Computed values

Q: What does DFT (r2SCAN) give for Cs3Ag3P2 (R-3m)?
A: The formation energy from the elements is -0.4 eV per atom.

Task: estimate the DFT (PBEsol) result for MnP-type PtSi.
Answer: atomic volume 15 Å^3/atom
In experiments on it, the volume is 14.79 Å³/atom (diffraction).

Task: estimate the DFT (r2SCAN) result for BaHfN2O8 (C2/m).
Answer: average distance from the N site to its 4 nearest neighbors 1.366 angstrom

Task: estimate the MACE-MPA-0 (machine-learned potential) result for NaSr2InBr6 (R3).
Answer: incompressibility 18 GPa